Simulation summary

Task: estimate the DFT-r2SCAN result for TaKO3 (space group Pnma).
Answer: formation enthalpy -2.7 eV per atom
Experiment gives TaKO3 (perovskite, Pm-3m) a formation enthalpy of -1408 kJ/mol (powder, calorimetry).

Q: What does DFT-PBE give for SnFe3Si (space group R3m) (biaxially strained by +2% in the (0001) plane, cell otherwise fixed)?
A: The computed band gap is 0.0 eV.

Q: What does DFT-PBEsol give for ordered Hf0.25Zr0.75C (space group C2/m) (biaxially strained by +1.5% in the (010) plane) (remark: doubtful: the k-mesh, or the interpolation on it, may be too coarse)?
A: The density of states within about 0.2 eV of the Fermi energy is 0.153 states/eV per atom.

Q: What does PET-OMat-S (machine-learned potential) give for SnZrSr2O6 (space group I4/m) (biaxially strained by -2% in the (110) plane)?
A: The ΔE vs. the undeformed cell is 11.80 meV/atom and the average in-plane stress (σxx + σyy)/2 (tensile > 0) is -6.952 GPa.

Q: What does SevenNet-l3i5 (machine-learned potential) give for CuAgAl2Cl8 (space group P-4)?
A: The V/N is 29 Å^3/atom.

Q: What does PET-OMAD-S (machine-learned potential) give for half-Heusler LiInSn (space group F-43m) (remark: without LO-TO splitting)?
A: The maximum zone-center phonon frequency (no LO-TO splitting) is 220 cm-1.

Task: estimate the SevenNet-0 (machine-learned potential) result for LiSrLaNb3O9 (space group P3m1).
Answer: formation enthalpy -2.7 eV per atom

Q: What does DFT-PBE give for Pd2AgCu (space group Fm-3m)?
A: The V/N is 15 Å^3/atom.